With DFT-LDA, we obtain for rock-salt titanium(III) nitride (Fm-3m, #225) (compare: elements) a V0 (LDA) of 9.07 Å3/atom and an E_f (LDA) of -2.147 eV atom⁻¹. In the lab, it shows a volume of 9.49 Å³/atom (diffraction) and a formation enthalpy of -338 kJ/mol (cubic, 298 K).
With r²SCAN, we obtain for the iron nickel arsenide FeNiAs2 (Pmma, #51) a density ρ of 7.59 g cm⁻³, an energy relative to competing phases of 32 meV/atom, a cohesive energy Ec of 3.94 eV atom⁻¹ and a Fermi-level density of states of 0.54 per eV per atom.
With r²SCAN, we obtain for the rubidium magnesium arsenide RbMgAs (P4/nmm, #129) a volume per atom of 28.7 Å3/atom.
With r²SCAN, we obtain for Na2ThF6 (P-62m) a magnetic moment of 0.00 μ_B/atom.
Calculations on BiSbB2O6 (Pc, #7) with r²SCAN yield a formation energy per atom of -1.95 eV atom⁻¹.
Calculations on K2CuAuCl6 (P-1) with HSEsol yield a volume per atom of 26.5 Å3/atom.
With HSE, we obtain for Tl4TeO5 (I4/m, #87) a calculated VBM–CBM gap of 1.79 eV.
Calculations on Mn3Fe (P4/mmm) with r²SCAN yield a formation energy per atom of 0.05 eV atom⁻¹.
With HSEsol, we obtain for Ra2SnBr3Cl3 (P212121) a volume per atom of 31.6 Å3/atom.
With DFT-LDA, we obtain for the cesium copper selenide CsCu3Se2 (P-3m1, #164) (compare: mixture) a calculated Kohn–Sham gap in the local-density approximation (LDA) of 1.24 eV.
Calculations on Ti2ClF7 (Cm, #8) with r²SCAN+rVV10 yield a volume per atom of 14.7 Å3/atom.
With r²SCAN, we obtain for the cesium thorium uranium oxide Cs2ThU3O12 (R-3m, #166) a density ρ of 6.44 g cm⁻³ and a cohesive energy Ec of 6.47 eV atom⁻¹.